Computed values

compound & space group & case & measured & theory & remark & result \\
\hline
InAlSb2 & P-4m2 & - & - & hybrid DFT (HSE06) & - & theoretical band gap 1.18 eV \\
Hg3SSeTe & P3m1 & (0001) in-plane biaxial strain of +1.6%, no out-of-plane cell relaxation & - & PET-OMat-S (machine-learned potential) & - & strain energy 4.313 meV per atom; mean in-plane stress σ$_{∥}$ (positive = tensile) 1.333 GPa \\
face-centered cubic palladium & - & - & bulk modulus 180 GPa (fcc) & revPBE & - & bulk modulus K 157 GPa \\
HfCo2Cu & P3m1 & on the lattice of TiCo2Cu & - & DFT (PBE) & - & density of states N(E) averaged over approximately E$_{F}$ ± 0.2 eV 0.737 states/eV per atom; avg. Fermi velocity v$_{F}$ 3.210 10⁵ m/s; spin polarisation of the electronic states near the Fermi level -35.60 %; largest local spin magnetic moment μ$_{spin}$ 1.621 Bohr magnetons \\
TaHf5 & P-62m & on the lattice of ScHf5 & - & DFT (r2SCAN) & - & density of states N(E) averaged over approximately E$_{F}$ ± 0.2 eV 1.016 states/eV per atom \\
Sn$_{4}$S$_{3}$Se$_{4}$Te & P3m1 & +3% uniaxial strain along [0001] & - & r2SCAN+D3(BJ) & - & density of states N(E) averaged over approximately E$_{F}$ ± 0.4 eV 0.118 states/eV per atom; strain energy 1.575 meV per atom; σ (uniaxial, tension positive) 0.671 GPa \\
TaWMo$_{2}$Se$_{8}$ & Pmm2 & +2.25% biaxial strain in the (010) plane, other dimensions held & - & vdW-DF-cx & - & density of states N(E) averaged over approximately E$_{F}$ ± 0.4 eV 0.239 states/eV per atom \\
hcp zinc metal & P6$_{3}$/mmc & - & - & DFT (PBE) & - & density of states N(E) averaged over approximately E$_{F}$ ± 0.2 eV 0.203 states/eV per atom; avg. Fermi velocity v$_{F}$ 13.53 10⁵ m/s \\
defect chalcopyrite cadmium aluminum sulfide & - & at 4 GPa & CdAl2S4 (defect chalcopyrite, I-4) at ambient pressure: a = 5.564, c = 10.32 Å (298 K); CdAl2S4 (thiogallate, I-4) at ambient pressure: density 3.06 g/cm³ & DFT (PBEsol) & - & unit cell dimension a 5.363 Å; lattice parameter c 9.912 Å; ρ 3.432 g/cm³; mean distance to the closest neighbouring atom 2.273 Å; minimum first-shell coordination distance d$_{min}$ of S 2.237 Å; d$_{max}$ from S to its first coordination shell 2.481 Å \\
CdHg$_{5}$Te$_{6}$ & P31m & - & - & DFT (PBEsol) & - & min. optical phonon freq. at Γ (imag. as negative) 18.01 1/cm \\
SnSi3O8 & P2/m & -1.5% uniaxial strain along [001] & - & DFT (r2SCAN) & - & volume 8.8 Å3/atom \\
β-quartz silicon dioxide & - & +2% biaxial strain in the (11-20) plane & unstrained SiO2 (P6222): volume 13.23 Å³/atom (diffraction) & non-SCC DFTB (tight binding) & - & volume 13.3 Å3/atom \\
SnSi$_{5}$Ge$_{6}$ & C2 & - & - & hybrid DFT (HSE06) & - & theoretical band gap 1.05 eV \\
CaMgAsI & Pmm2 & +1% biaxial strain in the (001) plane & - & DFT (PBEsol) & - & d$_{max}$ from Ca to its first coordination shell 3.133 Å; ε$_{⊥}$ (normal to the (001) plane) -1.422 % \\
TiCo6Ge3Si3 & P3m1 & - & - & PET-OMat-S (machine-learned potential) & - & volume 12.4 Å3/atom \\
β-bismuth(I) iodide & C2/m & - & volume 39.78 Å³/atom (diffraction) & rev-vdW-DF2 & - & volume 40.5 Å3/atom \\
TiWAl$_{6}$ & P4/mmm & - & - & DFT (PBE) & - & heat of formation -0.28 eV/atom \\
Sr4BiSb & Cmmm & - & - & DFT (PBEsol) & - & heat of formation -0.84 eV/atom \\
ScInAlN3 & P3m1 & - & - & DFT (PBE) & - & volume 11.0 Å3/atom \\
TiZr2NbN4 & Cmmm & - & - & PET-MAD-S 1.6 (machine-learned potential) & - & bulk modulus K 233 GPa \\
zinc germanium dinitride & P3m1 & +1.5% biaxial strain in the (0001) plane & unstrained ZnGeN2 (orthorhombic, Pna21): band gap 3.3 eV & hybrid DFT (HSE06) & - & theoretical lowest direct bandgap 0.370 eV \\
Pb$_{3}$Zr$_{2}$TiO$_{9}$ & Amm2 & - & - & PBE0 & - & theoretical lowest direct bandgap 4.766 eV \\
InGaSbAs & P3m1 & - & - & DFT (PBEsol) & - & volume 28.5 Å3/atom \\
orthorhombic zinc silicon nitride & - & at 15 GPa & - & DFT (LDA) & - & volume 9.5 Å3/atom \\
cubic perovskite SnHfO$_{3}$ & - & - & - & MACE-MPA-0 (machine-learned potential) & - & bulk modulus K 165 GPa \\
GaBP2 & P3m1 & -2% uniaxial strain along [0001] & - & revPBE & - & strain energy 5.841 meV per atom; σ (uniaxial, tension positive) -5.648 GPa \\
SrCa$_{2}$F$_{6}$ & I4/mmm & - & - & PBE0 & - & theoretical lowest direct bandgap 9.867 eV \\
YSc$_{2}$InN$_{4}$ & P1 & - & - & PET-OMat-S (machine-learned potential) & - & volume 12.7 Å3/atom \\
MoW$_{3}$Se$_{6}$Te$_{2}$ & - & 2D form, +1% uniaxial strain in its plane, at right angles to a shortest lattice vector & - & DFT (PBEsol) & doubtful & ionization potential 4.84 eV \\
BaCaVO4 & I4mm & on the lattice of SrCaVO4 & - & DFT (LDA) & - & mean distance to the closest neighbouring atom 2.017 Å; average nearest-neighbor distance at the 9-coordinate Ba site 2.604 Å \\
ordered Sn$_{0.4}$Si$_{0.6}$C & Cm & -2.4% uniaxial strain along [010] & - & DFT (PBE) & - & volume 12.4 Å3/atom \\
LiHgC$_{12}$ & P6/mmm & - & - & DFT (PBE) & - & density of states N(E) averaged over approximately E$_{F}$ ± 0.4 eV 0.133 states/eV per atom; c$_{11}$ 576.1 GPa; c$_{12}$ 93.62 GPa; c$_{13}$ -0.06 GPa; c$_{33}$ 2.02 GPa; c$_{44}$ 0.09 GPa \\